We ran DFT (PBEsol) on Y₂ScInN₄ (space group Pmm2, No. 25) (uniaxial strain ∥ [001]: -3.6%) and found that its mean atomic volume is 13 A^3/atom.
When Cd₂Ge₂P₃Sb (space group C2, No. 5) is calculated with DFT-LDA, the mean atomic volume is 23 A^3/atom.
We ran DFT (PBEsol) on Sr2RuBO6 (space group Fm-3m) (remark: not the ground state; doubtful) and found that its mean atomic volume is 10 A^3/atom.
When Rb₃ScBr₆ (space group R3̄, No. 148) is calculated with DFT (PBEsol), the mean atomic volume is 38 A^3/atom.
When NbZrMo4 (space group F-43m) is calculated with HSE06 hybrid DFT, the mean atomic volume is 17 A^3/atom.
Measurements on CaBr2 (Pnnm) find a volume of 32.74 Å³/atom (diffraction). When rutile-type CaBr₂ (space group P4₂/mnm, No. 136) is calculated with DFT (PBEsol), the mean atomic volume is 33 A^3/atom.
We ran r2SCAN+rVV10 on GeSeTe (space group C2/m, No. 12) and found that its mean atomic volume is 26 A^3/atom.
We ran WC on CsNbCl6 (space group R-3m) and found that its mean atomic volume is 33 A^3/atom.
When C₂HgN₂Te₂ (space group P2₁/c, No. 14) is calculated with rVV10, the mean atomic volume is 26 A^3/atom.
We ran r2SCAN meta-GGA on Ga₂S₂Se (space group Imm2, No. 44) and found that its mean atomic volume is 23 A^3/atom.
When HfCo₂In (space group Immm, No. 71) is calculated with MACE-MPA-0 (machine-learned potential), the mean atomic volume is 15 A^3/atom.
When HfTiZn4Al2 (space group P-6m2) is calculated with PET-OMat-S (machine-learned potential), the mean atomic volume is 16 A^3/atom.